Calculated properties

Crystal & Symmetry & System & Method & Remark & Result & expt. \\
\hline
YGa & Cmcm & - & GGA-PBEsol & - & V/N 23 Å3/atom & volume 23.79 Å³/atom (diffraction) \\
SrAg2S2 & P-3m1 & - & HSE & - & V/N 22 Å3/atom & - \\
Ba4 Cl1 F1 N2 & R$\bar{3}$m & - & PBEsol0 & - & calculated bandgap energy 2.5 eV & - \\
YScAu$_{2}$Ga$_{2}$ intermetallic & P$\bar{3}$m1 & fixed YScCu$_{2}$Ga$_{2}$ cell & GGA-PBEsol & - & ρλ along the c-axis 13.88 10⁻¹⁶ Ω m² & - \\
GaAl2PAs2 & Imm2 & - & GGA-PBEsol & - & Voigt–Reuss–Hill shear modulus 42.88 GPa; isotropic Young's modulus in the Voigt–Reuss–Hill (VRH) scheme 108.2 GPa; Poisson's ratio (Hill) 0.262; Vickers hardness (empirical model) 6.476 GPa; isotropic aggregate V$_{P}$ 5.889 km s⁻¹ & - \\
Ba1 Co1 O6 Si1 & P312 & - & LDA+U & not the ground state & magnetization M 0.3 μB per atom & - \\
K4SeSO6 & P3m1 & -3% biaxial strain in the (0001) plane & PET-MAD-S 1.6 (machine-learned potential) & - & elastic strain energy 7.012 meV atom⁻¹; ⟨σ$_{∥}$⟩ (tension positive) -2.071 GPa & - \\
Mg$_{4}$ZnHgO$_{6}$ (magnesium zinc mercury oxide) & C2/m & - & MACE-MPA-0 (machine-learned potential) & - & E$_{f}$ -2.1 eV per atom & - \\